Crystal, Space group, System, experiment, Functional, Remark, Result
CrAl, Fd-3m, -, -, PBEsol+SOC, -, largest single-site spin moment (m_max) 1.881 μ_B; magnitude of the largest atomic orbital magnetic moment 0.008 μ_B
NiMg2O3, P-3m1, "(11-20) face, 7.5 Å thick film", -, HSE06 hybrid DFT, -, largest single-site spin moment (m_max) 1.737 μ_B
Cr3Ta2NbC6, P3m1, -, -, HSE06 hybrid DFT, -, largest single-site spin moment (m_max) 2.333 μ_B
CrK2FrO4, I-42m, -, -, HSE06 hybrid DFT, -, largest single-site spin moment (m_max) 0.839 μ_B
CuZnGa2In2O8, Pm, -, -, HSE12, -, largest single-site spin moment (m_max) 0.808 μ_B
PbInClI2, -, "Te replacing I in a sheet, 25% Te substitution", -, TASK, -, largest single-site spin moment (m_max) 0.260 μ_B
GaCuNiRh, -, "(110)-oriented film, thickness ≈ 8 Å, Mn substituted for the outermost Cu", -, r2SCAN meta-GGA, -, largest single-site spin moment (m_max) 4.148 μ_B
TlNaFr2F6, Fm-3m, "neutral Fr vacancy, calculated in a cell of 40 atoms", -, TASK, doubtful: the cell's symmetry or starting geometry may have kept it from a lower structure, largest single-site spin moment (m_max) 0.039 μ_B
LuLa3BeS7, P63, "P replacing S (site 1 of 3), 1-in-14 replacement", -, PBEsol+SOC, -, largest single-site spin moment (m_max) 0.263 μ_B; magnitude of the largest atomic orbital magnetic moment 0.006 μ_B
SrRu2O6, P-31m, "Cl substituting for O, 1 in 18", -, r2SCAN meta-GGA, doubtful, largest single-site spin moment (m_max) 1.589 μ_B
NiRb2F5, P4/mmm, -, -, r2SCAN meta-GGA, -, largest single-site spin moment (m_max) 0.912 μ_B
KCr5Se8, C2/m, "neutral Cr vacancy (site 2 of 3), 28-atom cell", -, M06-SX, doubtful: a reported test of magnetic order or of stability may not show what is said of it, largest single-site spin moment (m_max) 3.393 μ_B
K2NiF4-type ZrBa2O4, -, "W replacing Zr, 1-in-5 replacement", -, HSE06 hybrid DFT, "doubtful: differences from other cells or methods may come from unequal k-meshes, smearings or other settings", largest single-site spin moment (m_max) 1.413 μ_B
langasite-type Sr3Fe3Si2NbO14, -, -, "ordered moment 3.87 μB (for Fe, 1.8 K, neutron powder diffraction)", r2SCAN meta-GGA, not the ground state, largest single-site spin moment (m_max) 3.886 μ_B
CrMo3Nb4, P4/mmm, "(110) face, 6.7 Å thick film", -, r2SCAN meta-GGA, -, largest single-site spin moment (m_max) 2.865 μ_B
AgAu2Mn, I-4m2, "(100) face, 4.0 Å thick film", -, DFT (PBEsol), -, largest single-site spin moment (m_max) 4.229 μ_B
MoBaF6, R-3m, "(11-20) face, 3.7 Å thick film", -, PBEsol+SOC, -, largest single-site spin moment (m_max) 1.658 μ_B
CoO, P63mc, "(10-10) face, 11.7 Å thick film", -, r2SCAN meta-GGA, not the ground state, largest single-site spin moment (m_max) 2.621 μ_B
VTaNa2Se4, P-6m2, "I replacing Se (3-fold site), 1-in-16 replacement", -, mTASK, -, largest single-site spin moment (m_max) 2.481 μ_B
MnO2, -, "(001)-oriented film, thickness: approx. 10 Å", -, r2SCAN meta-GGA, not the ground state, largest single-site spin moment (m_max) 2.675 μ_B
RuBa2NaO6, -, "(110)-oriented film, thickness ≈ 12 Å, N substituted for the outermost O", -, HSE06 hybrid DFT, -, largest single-site spin moment (m_max) 0.576 μ_B
SiO2, P6322, "Re substituting for Si, 8.33% Re", -, r2SCAN meta-GGA, "doubtful: differences from other cells or methods may come from unequal k-meshes, smearings or other settings", largest single-site spin moment (m_max) 0.493 μ_B
NaCoF3, Cmcm, "(110) surface, 5.7 Å film", -, r2SCAN+rVV10, -, largest single-site spin moment (m_max) 2.626 μ_B
In2NiGeO6, R3, -, -, r2SCAN meta-GGA, -, largest single-site spin moment (m_max) 1.681 μ_B